Formula & Space group & Case & Theory & Remark & Result & measured \\
\hline
Mn6SnGeC2 & P4/mmm & - & SCAN & - & mean density of states in a window of roughly ±0.2 eV centred on EF 0.826 states/eV per atom; spin polarization near EF -26.76 %; highest spin moment of any atom 2.690 μ_B & - \\
HfZrN2 & P4/mmm & uniaxial strain ∥ [110]: -1% & PBE & - & mean density of states in a window of roughly ±0.2 eV centred on EF 0.318 states/eV per atom; mean Fermi velocity ⟨vF⟩ 9.820 10⁵ m/s; elastic strain energy 2.085 meV/atom; uniaxial stress (tension positive) -5.402 GPa & - \\
LiCd & Pm-3m & - & PBE & - & mean density of states in a window of roughly ±0.2 eV centred on EF 0.321 states/eV per atom & - \\
In4C2Sn & R3m & - & vdW-DF-cx & - & mean density of states in a window of roughly ±0.2 eV centred on EF 0.305 states/eV per atom & - \\
W7Co & C2/m & keeping the W7Mo lattice & r²SCAN & - & mean density of states in a window of roughly ±0.2 eV centred on EF 0.466 states/eV per atom; spin polarization near EF -6.02 %; highest spin moment of any atom 1.938 μ_B & - \\
AcH2 & Fm-3m & uniaxial strain ∥ [111]: -1.5% & r²SCAN & - & mean density of states in a window of roughly ±0.2 eV centred on EF 0.287 states/eV per atom; mean Fermi velocity ⟨vF⟩ 5.984 10⁵ m/s; elastic strain energy 1.404 meV/atom; uniaxial stress (tension positive) -1.732 GPa & - \\
GaSb & P4/mmm & at 6 GPa & revPBE+SOC & - & mean density of states in a window of roughly ±0.2 eV centred on EF 0.457 states/eV per atom & - \\
CsCl-type CaTl & Pm-3m & +2.25% shear strain between [001] and [110] & PBE & - & mean density of states in a window of roughly ±0.2 eV centred on EF 0.520 states/eV per atom; mean Fermi velocity ⟨vF⟩ 8.937 10⁵ m/s; elastic strain energy 1.382 meV/atom; shear stress component 0.645 GPa & - \\
Ru2Rh & Cmcm & -3% biaxial strain in the (100) plane & WC & - & mean density of states in a window of roughly ±0.2 eV centred on EF 0.813 states/eV per atom & - \\
PtPdGe2 & Pmn2_1 & uniaxial strain ∥ [100]: -1% & PBE & - & mean density of states in a window of roughly ±0.2 eV centred on EF 0.274 states/eV per atom; elastic strain energy 0.472 meV/atom; uniaxial stress (tension positive) -0.911 GPa & - \\
Cr3FeSi4 & R3 & - & PBEsol & - & mean density of states in a window of roughly ±0.2 eV centred on EF 0.752 states/eV per atom; spin polarization near EF -7.38 % & - \\
alpha-Sn & Fd-3m & - & r²SCAN & - & mean density of states in a window of roughly ±0.2 eV centred on EF 0.030 states/eV per atom; Voigt–Reuss–Hill shear modulus 25.05 GPa; Hill-averaged Young's modulus 62.91 GPa; C11 66.58 GPa; C12 31.05 GPa; C44 31.54 GPa & C11 = 69 GPa (gray tin, 300 K), C12 = 33 GPa (inelastic neutron scattering data), C44 = 36.2 GPa (gray tin, 300 K); Sn (I41/amd): Young's modulus = 45 GPa (approximate); Sn (tetragonal, I41/amd): shear modulus = 18.4 GPa \\
MoSiC2 & P6_3mc & -1% isotropic strain within the (10-10) plane & PBEsol & - & mean density of states in a window of roughly ±0.2 eV centred on EF 0.346 states/eV per atom; elastic strain energy 3.171 meV/atom; half-trace of the in-plane stress tensor (compression negative) -4.314 GPa & - \\
NbWS3Te & P3m1 & - & r²SCAN & - & mean density of states in a window of roughly ±0.2 eV centred on EF 0.453 states/eV per atom & - \\
Ca2CdGe & Fmmm & - & PBE+D3(BJ) & - & mean density of states in a window of roughly ±0.2 eV centred on EF 0.346 states/eV per atom & - \\
MoN & P6_3/mmc & - & PBEsol & - & mean density of states in a window of roughly ±0.2 eV centred on EF 0.382 states/eV per atom & - \\
W2C & Pnnm & - & PBEsol & - & mean density of states in a window of roughly ±0.2 eV centred on EF 0.501 states/eV per atom; relative total energy (P-31m phase taken as zero) -11.13 meV/atom & - \\
ZrNb5 & P2/m & uniaxial strain ∥ [010]: +1.5% & PBEsol & - & mean density of states in a window of roughly ±0.2 eV centred on EF 1.513 states/eV per atom & - \\
rock-salt LaSb & - & P = 2 GPa & LDA (VWN) & - & mean density of states in a window of roughly ±0.2 eV centred on EF 0.148 states/eV per atom & - \\
RuNiBi2 & P-3m1 & under biaxial strain of +1.6% in the (0001) plane, other dimensions fixed & PBE & - & mean density of states in a window of roughly ±0.2 eV centred on EF 0.775 states/eV per atom; elastic strain energy 6.829 meV/atom; half-trace of the in-plane stress tensor (compression negative) 3.271 GPa & - \\
Nb3S5Se & - & two-dimensional crystal & PW91 & - & mean density of states in a window of roughly ±0.2 eV centred on EF 0.778 states/eV per atom & - \\
TaNbC2 & P4/mmm & +2% isotropic strain within the (110) plane & revPBE & - & mean density of states in a window of roughly ±0.2 eV centred on EF 0.345 states/eV per atom; mean Fermi velocity ⟨vF⟩ 8.412 10⁵ m/s & - \\
Mg2Pb & Fm-3m & +1.5% biaxial strain in the (001) plane & r²SCAN & doubtful: the k-mesh, or the interpolation on it, may be too coarse & mean density of states in a window of roughly ±0.2 eV centred on EF 0.031 states/eV per atom & - \\
ReTe2 & - & sheet & AM05 & - & mean density of states in a window of roughly ±0.2 eV centred on EF 0.793 states/eV per atom & - \\
MgCuClBr3 & - & sheet & PBEsol & - & mean density of states in a window of roughly ±0.2 eV centred on EF 0.417 states/eV per atom; spin polarization near EF -40.62 %; highest spin moment of any atom 0.382 μ_B & - \\
Ru2FeSi & Fm-3m & keeping the Ru2GeSi lattice & PBE & doubtful & mean density of states in a window of roughly ±0.2 eV centred on EF 0.638 states/eV per atom & - \\
NbMoSe2S2 & P3m1 & -0.5% uniaxial strain along [1-100] & rev-vdW-DF2 & - & mean density of states in a window of roughly ±0.2 eV centred on EF 0.475 states/eV per atom & - \\
CrTe2 & - & sheet, -1.6% uniaxial strain along a shortest lattice vector & PBEsol & - & mean density of states in a window of roughly ±0.2 eV centred on EF 0.623 states/eV per atom; spin polarization near EF 69.93 %; highest spin moment of any atom 2.463 μ_B; elastic strain energy 0.966 meV/atom; σ2D (uniaxial, tensile positive) -0.453 N/m & - \\
SrNi2Ag3 & P6/mmm & +1% isotropic strain within the (0001) plane & PBEsol & doubtful & mean density of states in a window of roughly ±0.2 eV centred on EF 0.568 states/eV per atom & - \\
LiBi & P4/mmm & P = 1 GPa & r²SCAN & doubtful & mean density of states in a window of roughly ±0.2 eV centred on EF 0.304 states/eV per atom & - \\
MnRu2CoGe2 & P3m1 & keeping the MnFe2CoGe2 lattice & vdW-DF-cx & - & mean density of states in a window of roughly ±0.2 eV centred on EF 0.421 states/eV per atom; spin polarization near EF 76.16 %; highest spin moment of any atom 2.938 μ_B & - \\
CoCu & Cmmm & - & vdW-DF-cx & - & mean density of states in a window of roughly ±0.2 eV centred on EF 1.026 states/eV per atom; mean Fermi velocity ⟨vF⟩ 3.131 10⁵ m/s; spin polarization near EF -67.16 %; highest spin moment of any atom 1.589 μ_B & - \\